Computed values

AM05+SOC gives the Co-Pd compound CoPd3 [P63/mmc] a near-Fermi-level density of states (DOS, window half-width ≈ 0.2 eV) of 1.452 states/eV per atom, a largest on-site spin moment of 2.099 Bohr magnetons and a largest absolute orbital contribution to an atom's magnetic moment of 0.131 Bohr magnetons. Experimentally, CoPd3 (alloy, Fm-3m) has an ordered moment of 2 μB (for Co, neutron diffuse scattering).

r2SCAN predicts that β-tantalum heminitride ([1-100] axis strained uniaxially by +2.4%) has a ⟨ε⊥⟩ of -0.644 %.